Calculated properties

We ran rev-vdW-DF2 on Na3MoO4Cl (P4/nmm) and found that its volume is 17 Å³ per atom. Experiment gives it a volume of 16.66 Å³/atom (296 K, diffraction).

We ran rVV10 on lawrencite (ferrous chloride) and found that its volume is 21 Å³ per atom. When FeCl2 (R-3m) is measured, the volume is 21.91 Å³/atom (diffraction).